DFT results

compound, space group, case, method, remark, result, measured
orthorhombic B2 Fe1 Mn2, Cmmm, -, GGA-PBEsol, -, K0 248 GPa, -
HfPdCuIn, F-43m, +1.5% biaxial strain in the (110) plane, HSE03, -, density of states within about 0.2 eV of the Fermi energy 0.319 states/eV per atom; ⟨vF⟩ 5.871 10⁵ m/s; E(ε) − E(0) 5.444 meV atom⁻¹; average in-plane stress (tensile positive) 3.335 GPa, -
rhombohedral Al1 As3 N4, R3m, -, GGA-PBEsol, without LO-TO splitting, highest phonon wavenumber at q = 0 (without LO–TO splitting) 943 cm^-1, -
monoclinic C4 Cd1 N4 Pb1 S4, C2, -, r²SCAN, doubtful: it relaxed to a cell whose proportions differ from the given one's by over 8%, average electron effective mass 1.25 m_0, -
rhombohedral Ir1 Sr1 Zn2, R3m, -, HSE, -, mean atomic volume 22.5 Å^3/atom, -
CoRh2Zn, P4/mmm, -, LDA, -, magnetic moment per atom 0.61 μB/atom, -
rhombohedral In4 N4 S1 Zn1, R3m, -, r²SCAN, -, heat of formation -0.24 eV atom⁻¹, -
ZrSc2Pt3Pd3In3, Imm2, +1% biaxial strain in the (100) plane, r²SCAN, -, mean atomic volume 17.8 Å^3/atom, -
orthorhombic Al1 Nb1 O4, Cmmm, -, r²SCAN, -, average electron effective mass 0.92 m_0, -
2H delafossite AgAlO2, -, -, PBEsol+SOC, -, mean atomic volume 10.9 Å^3/atom, volume = 11.09 Å³/atom (diffraction)
orthorhombic Ga2 In2 N5 Y1, Imm2, -, GGA-PBEsol, -, average electron effective mass 0.11 m_0, -
rhombohedral Ge1 Pb2 Si2, R-3m, -, GGA-PBEsol, -, mean atomic volume 26.8 Å^3/atom, -